Simulation summary

Compound, Symmetry, System, experimental value, Functional, Remark, Result
strontium magnesium oxide SrMgO2, "Pnma, no. 62", -, -, SevenNet-l3i5 (machine-learned potential), -, volume per atom 13.7 Å³ per atom
ordered PbS0.5Se0.5, "P4/mmm, no. 123", "arsenic-on-sulfur substitution (As_S), 25% As doping", -, GGA-PBEsol, -, calculated electronic gap between occupied and empty levels 0.000 eV
lanthanum cobalt germanide LaCo2Ge, "R-3m, no. 166", -, -, LDA, -, volume per atom 16.8 Å³ per atom
Ge2BiSbTe4Se, "Cm, no. 8", -, -, MACE-MPA-0 (machine-learned potential), -, max. Γ phonon freq. (computed cell) 158.4 cm-1
Pt-Ni-Cu compound Pt2Ni3Cu, -, "(001)-oriented slab, t_film ≈ 12 Å, surface ∥ parent {101}_tet, Co replacing the outermost Ni", -, GGA-PBE, -, density of states N(E) averaged over approximately E_F ± 0.2 eV 1.230 states/eV per atom; spin polarisation near the Fermi level -52.98 %; maximum spin magnetic moment on a single atom 1.780 Bohr magnetons
ordered Sn0.25Si0.75, "C2/m, no. 12", -, -, GGA-PBEsol, -, "arithmetic mean of the Voigt and Reuss shear moduli 47.58 GPa; aggregate Young's modulus Y (VRH) 118.2 GPa; isotropic Poisson ratio (VRH) 0.242; Vickers hardness (empirical model) 7.185 GPa; polycrystalline longitudinal elastic wave velocity v_l 6.189 km/s; speed of sound (shear waves, polycrystal) 3.610 km/s"
magnesium cadmium oxide Mg2CdO3, "P-3m1, no. 164", "(10-10) surface, slab thickness = 5.4 Å", -, r²SCAN, -, calculated lowest direct band-gap energy E_dir 0.371 eV
Ru-Rh-Co-Al compound RuRh2CoAl4, "P4mm, no. 99", -, -, GGA-PBEsol, -, length of lattice vector a 2.942 angstrom; c-axis lattice parameter 11.73 angstrom; mass per unit volume 7.744 g/cm3; average nearest-neighbour interatomic distance 2.527 angstrom; smallest interatomic separation 2.475 angstrom
hexagonal Ti3Sn, -, "(0001) surface, slab thickness = 9.4 Å", -, GGA-PBEsol, -, work function φ 4.39 eV
bcc Cr, -, "(001) surface, slab thickness = 12.7 Å", "Cr (bcc, Im-3m): work function 4.6 eV", LDA, doubtful, work function φ 4.18 eV
gallium tantalum selenide GaTa4Se8, "F-43m, no. 216", "(001) surface, slab thickness = 15.5 Å", -, r²SCAN, -, work function φ 4.70 eV
Ba2ReGeO6, "P-3m1, no. 164", -, -, SevenNet-0 (machine-learned potential), -, volume per atom 14.9 Å³ per atom
Hg-In compound HgIn, "R-3m, no. 166", "neutral vacancy on the mercury sublattice (V_Hg), supercell size: 32 atoms, chemical potential limit: Hg-rich", -, LDA, doubtful: it includes the strain energy of another functional's geometry, formation energy 0.61 eV
ordered Cr2S1.5Se1.5, "R3, no. 146", "neutral vacancy on the chromium sublattice (V_Cr) (site 2 of 4), vs. pure elements, 30 atoms/cell", -, PET-OMat-S (machine-learned potential), -, formation energy 1.41 eV
villiaumite (NaF), -, -, "volume 12.49 Å³/atom (341 K, diffraction)", r²SCAN, -, volume per atom 12.1 Å³ per atom
Zr3N2, R-3c, "(0001) surface, 10.5 Å film", -, LDA, -, density of states N(E) averaged over approximately E_F ± 0.2 eV 0.764 states/eV per atom
BeBrCl, "Ima2, no. 46", -, -, LDA, doubtful: it includes the strain energy of another functional's geometry, ΔE_mix vs. Ibam BeBr2 and Ibam BeCl2 2.002 meV/atom
KHg2, Imma, "Sr substituting for K, 1 in 8", -, r²SCAN, -, substitution energy -0.54 eV
MoSeTe, "P6_3mc, no. 186", "2D sheet, 2 layers thick", -, LDA, doubtful, E_vac − E_VBM 5.74 eV
chromium sulfide CrS2, "I-42d, no. 122", "(110) surface, slab thickness = 7.2 Å", -, GGA-PBE, -, density of states N(E) averaged over approximately E_F ± 0.2 eV 0.330 states/eV per atom; spin polarisation near the Fermi level 99.99 %; maximum spin magnetic moment on a single atom 2.269 Bohr magnetons
ordered In0.375Ga0.125Al0.5N, "P1, no. 1", -, -, GGA-PBE, -, average distance between In and its 4 nearest neighbours 2.143 angstrom
ordered Sn0.5Si0.5O2, "C2, no. 5", "(100) surface, slab thickness = 5.0 Å", -, GGA-PBE, -, work function φ 7.14 eV
LiO4I, "I4_1/a, no. 88", "2D sheet, 3 layers thick", -, PBE+D3(BJ), -, E_vac − E_VBM 8.67 eV
body-centered cubic Au, -, -, -, GGA-PBE, doubtful, density of states N(E) averaged over approximately E_F ± 0.2 eV 0.279 states/eV per atom